DFT results

| Compound | Space group | Case | Functional | Result | experiment |
|---|---|---|---|---|---|
| Ag3O5Re | R-3, rhombohedral | - | r2SCAN | density 6.41 g cm⁻³; decomposition energy ΔE_d (compound minus competing phases) 157 meV atom⁻¹; cohesive energy per atom 4.21 eV/atom; total DOS at the Fermi energy 0.10 per eV per atom | - |
| BiBr | C2/m, monoclinic | - | PBE | enthalpy of formation -0.49 eV/atom | - |
| As4O9 | R-3m | - | r²SCANh | calculated direct band gap 4.42 eV; density 4.96 g cm⁻³; decomposition energy ΔE_d (compound minus competing phases) 118 meV atom⁻¹ | - |
| CoF3 | P42/mnm | - | r²SCAN+U | density 4.02 g cm⁻³; decomposition energy ΔE_d (compound minus competing phases) 30 meV atom⁻¹ | CoF3 (phase not stated): density 3.88 g/cm³ (hexagonal crystals) |
| Ta2Al | Cmmm | - | PBE | cell volume per atom 17.2 Å^3/atom | - |
| CaCdO2 | Cmmm, orthorhombic | - | HSE06 | enthalpy of formation -2.04 eV/atom | - |
| BBiRb2S4 | P21/m, monoclinic | - | r2SCAN | magnetization M 0.00 Bohr magnetons per atom | - |
| BU | C2/m, monoclinic | - | PBEsol, harmonic | lowest Γ-point optical phonon frequency (PBEsol, negative if imaginary) 99 cm-1; PBEsol maximum zone-center phonon frequency without the nonanalytic term 911 cm-1; PBEsol frequency of the softest cell-doubling mode (negative values denote imaginary modes) 60 cm-1; PBEsol frequency of the most unstable phonon mode (negative, or 0 if no mode is unstable) 0 cm-1; maximum phonon frequency (PBEsol) 911 cm-1; centroid of the PBEsol phonon density of states 371 cm-1 | - |
| CrNaO4V | Imma, orthorhombic | - | r2SCAN | magnetization M 0.29 Bohr magnetons per atom | - |
| Al2AsO6Tl | C2/m, monoclinic | - | r²SCAN+rVV10 | magnetization M 0.00 Bohr magnetons per atom | - |
| CsRbF2 | P4/mmm | - | HSE06 | calculated energy gap 8.32 eV | - |
| CsLaSe2 | R-3m, rhombohedral | - | r²SCAN+rVV10 | density 4.99 g cm⁻³; decomposition energy ΔE_d (compound minus competing phases) -126 meV atom⁻¹; cohesive energy per atom 4.70 eV/atom | - |
| B4Hf7N5 | R-3m, rhombohedral | - | PBE | enthalpy of formation -1.40 eV/atom | - |
| GeHf2 | I4/mcm, tetragonal | - | r2SCAN | cell volume per atom 19.2 Å^3/atom | - |
| Pb2Pd3S2 | Imma, orthorhombic | - | PBE | density 8.70 g cm⁻³; decomposition energy ΔE_d (compound minus competing phases) 28 meV atom⁻¹; cohesive energy per atom 3.71 eV/atom; total DOS at the Fermi energy 0.21 per eV per atom | Pb2Pd3S2 (laflammeite, monoclinic): density 9.41 g/cm³ (natural mineral, calculated from X-ray cell) |
| Mn6RuOs | R-3m | - | r2SCAN | maximum local magnetic moment 3.73 μB; saturation magnetization 0.85 T; abs((N_↑ − N_↓)/(N_↑ + N_↓)) at E_F 14 % | - |
| Al3Os4Re | Im-3m, cubic | - | r2SCAN | enthalpy of formation -0.31 eV/atom | - |
| AlEu2O6Ta | I4/m, tetragonal | - | PBE | maximum local magnetic moment 6.67 μB; saturation magnetization 1.36 T; energy by which FM order is favored over the best competing order 1 meV per magnetic atom | - |
| CrNaS | P4/nmm, tetragonal | - | r2SCAN | cell volume per atom 18.1 Å^3/atom | - |
| Cs3Sb | P63/mmc, hexagonal | - | r²SCAN+rVV10 | cell volume per atom 53.8 Å^3/atom | - |
| B2C2Dy | P4/mbm, tetragonal | - | r2SCAN | cell volume per atom 10.1 Å^3/atom | volume 10.16 Å³/atom (diffraction) |
| K2AuBS4 | I4/mcm | no spin | r2SCAN | elastic shear modulus 17 GPa; modulus of elasticity in tension 44 GPa | - |
| Ca5Ag3 | I4/mcm | - | r2SCAN | enthalpy of formation -0.26 eV/atom | - |
| GaHfPd | P-62m, hexagonal | - | r2SCAN | enthalpy of formation -0.74 eV/atom | - |